1. layered hexagonal phase of GaN containing calcium at 12.5% and silicon at 12.5% of the cation sites, constrained to stay flat, zero stress, one Ga$_{36}$Ca$_{6}$Si$_{6}$N$_{48}$ special quasirandom structure (SQS): r²SCAN+rVV10 (remark: not checked against measurements) unit-cell dimension a 3.379 Å, c-axis lattice parameter 4.589 Å
2. B-doped wurtzite GaN with B on 4.17% of cation sites, (0001) epitaxial film, -3% biaxial strain, alloy modeled by one Ga$_{46}$B$_{2}$N$_{48}$ SQS: GGA-PBEsol (remark: not checked against measurements) unit-cell dimension a 3.061 Å, c-axis lattice parameter 5.220 Å
3. wurtzite GaN with Hf on 18.8% of the cation sites and compensating vacancies on 6.25% of the cation sites, stress-free, one quasi-random Ga36Hf9N48 cell: HSE (remark: not checked against measurements) unit-cell dimension a 3.273 Å, c-axis lattice parameter 5.167 Å
4. ThCr2Si2-type LaPd$_{2}$As$_{2}$: r²SCAN length of lattice vector a 4.333 Å, c-axis lattice parameter 10.426 Å
5. Sb-doped wurtzite GaN with Sb on 4.17% of cation sites, zero stress, one Ga$_{46}$Sb$_{2}$N$_{48}$ special quasirandom structure (SQS): GGA-PBEsol (remark: not checked against measurements) unit-cell dimension a 3.199 Å, c-axis lattice parameter 5.231 Å
6. polar o-Hf$_{0.5}$Zr$_{0.5}$O$_{2}$ co-doped with cation-site La (3.12%) and anion-site F (1.56%), zero stress, one Zr$_{16}$Hf$_{15}$LaO$_{63}$F special quasirandom structure (SQS): r²SCAN+rVV10 (remark: not checked against measurements) unit-cell dimension a 5.267 Å, cell length b 5.063 Å, c-axis lattice parameter 5.088 Å
7. rock salt-type ZnO:Mg (66.7% of cations), zero stress, one Mg$_{32}$Zn$_{16}$O$_{48}$ special quasirandom structure (SQS): r²SCAN (remark: not checked against measurements) unit-cell dimension a 4.226 Å
8. layered hexagonal (held flat) AlN with Sc on 25% of the cation sites, with the dopants filling whole columns along c, stress-free, Al36Sc12N48 cell: GGA-PBEsol unit-cell dimension a 3.391 Å, c-axis lattice parameter 4.275 Å
9. In$_{5}$Bi$_{3}$ [I4/mcm]: r²SCAN (remark: without dispersion, so weakly bound layers or chains may lie too far apart) length of lattice vector a 8.443 Å, c-axis lattice parameter 12.962 Å; vs observed: a = 8.544, c = 12.68 Å (X-ray powder diffraction)
10. 4-formula-unit SrTiO$_{3}$ perovskite supercell with 3 Ba substituted for Sr, most stable configuration found, stress-free, Pm symmetry, pseudocubic setting (a ≤ b ≤ c): LDA (remark: not checked against measurements; a lower form of the perovskite cell exists) length of lattice vector a 3.918 Å, unit-cell dimension b 3.928 Å, c-axis lattice constant 3.928 Å, V/Z 60.45 Å³, mean bridging-anion bond angle between neighbouring octahedra 174.9 deg, maximum angular distortion of the unit cell from 90° 0.1 deg
11. wz-GaN:Sr,Zr with 4.17% Sr and 4.17% Zr as percentages of all cation sites, zero stress, one Ga$_{44}$Sr$_{2}$Zr$_{2}$N$_{48}$ special quasirandom structure (SQS): r²SCAN+rVV10 (remark: not checked against measurements) unit-cell dimension a 3.229 Å, c-axis lattice parameter 5.217 Å
12. ZrO$_{2}$ in the polar orthorhombic Pca2_1 structure doped with Sn at 3.12% of cation sites and containing uncompensated O vacancies at 1.56% of O sites, zero stress, one Zr$_{31}$SnO$_{63}$ special quasirandom structure (SQS): GGA-PBEsol (remark: not checked against measurements) unit-cell dimension a 5.267 Å, cell length b 5.043 Å, c-axis lattice parameter 5.081 Å
13. perovskite-phase SrTiO$_{3}$, stress-free, space group Cc, pseudocubic axes a ≤ b ≤ c: r²SCAN+rVV10 (remark: its symmetry isn't settled) length of lattice vector a 3.894 Å, unit-cell dimension b 3.899 Å, c-axis lattice constant 3.899 Å, V/Z 59.20 Å³
14. a (001) superlattice of rock-salt MgO and CaO, 3 and 1 cation planes in turn, stress-free, space group P4/mmm, pseudocubic axes a ≤ b: LDA (remark: not checked against measurements) length of lattice vector a 4.361 Å, unit-cell dimension b 4.361 Å, c-axis lattice constant 4.296 Å, V/Z 20.43 Å³
15. Sc/F co-doped SrHfO$_{3}$ perovskite (1 Sc replacing Hf and 1 F replacing O per 8 f.u.), most stable configuration found, fully relaxed, P1 symmetry, pseudocubic a ≤ b ≤ c: LDA (remark: not checked against measurements) length of lattice vector a 4.033 Å, unit-cell dimension b 4.036 Å, c-axis lattice constant 4.037 Å, V/Z 65.69 Å³, mean bridging-anion bond angle between neighbouring octahedra 155.3 deg, maximum angular distortion of the unit cell from 90° 0.4 deg
16. h-BN-like GaN with 8.33% La substitution on the cation sublattice, layers constrained to be planar, ε$_{xx}$ = ε$_{yy}$ = +1% referred to the wurtzite phase's (0001) plane, one SQS realization, Ga$_{44}$La$_{4}$N$_{48}$: r²SCAN (remark: not checked against measurements) unit-cell dimension a 3.289 Å, c-axis lattice parameter 5.258 Å
17. titanium(III) nitride (TiN) [Fm$\bar{3}$m]: RPBE length of lattice vector a 4.273 Å; vs observed: a = 4.23 Å
18. wurtzite AlN with Ca on 4.17% of the cation sites and Zr on 4.17% of the cation sites, stress-free, one quasi-random Al44Ca2Zr2N48 cell: GGA-PBEsol (remark: not checked against measurements) unit-cell dimension a 3.164 Å, c-axis lattice parameter 5.013 Å
19. B3-type AlN with cation-site occupancies of 16.7% Zn and 16.7% Hf, zero stress, one Al$_{32}$Zn$_{8}$Hf$_{8}$N$_{48}$ special quasirandom structure (SQS): LDA (remark: not checked against measurements) unit-cell dimension a 4.460 Å
20. B32 LiCd: r²SCAN length of lattice vector a 6.673 Å; vs observed: a = 6.7 Å (γ cF16)
21. wurtzite AlN with Sc on 41.7% of the cation sites, (0001) film at +3% biaxial strain, one quasi-random Al28Sc20N48 cell: r²SCAN+rVV10 (remark: not checked against measurements) unit-cell dimension a 3.407 Å, c-axis lattice parameter 4.681 Å
22. wz-AlN:In,Y with 8.33% In and 8.33% Y as percentages of all cation sites, zero stress, one Al$_{40}$In$_{4}$Y$_{4}$N$_{48}$ special quasirandom structure (SQS): LDA (remark: not checked against measurements) unit-cell dimension a 3.178 Å, c-axis lattice parameter 5.057 Å
23. perovskite-phase SrTiO$_{3}$, (110) film clamped to the lattice of CaRuO3, space group Imma, pseudocubic axes a ≤ b: LDA (remark: not checked against measurements) length of lattice vector a 3.846 Å, unit-cell dimension b 3.846 Å, c-axis lattice constant 3.772 Å, V/Z 55.76 Å³, mean bridging-anion bond angle between neighbouring octahedra 167.8 deg, maximum angular distortion of the unit cell from 90° 2.2 deg
24. Sc-doped wurtzite GaN with Sc on 16.7% of cation sites, (0001) epitaxial film, +1% biaxial strain, alloy modeled by one Ga$_{40}$Sc$_{8}$N$_{48}$ SQS: r²SCAN (remark: not checked against measurements) unit-cell dimension a 3.274 Å, c-axis lattice parameter 5.169 Å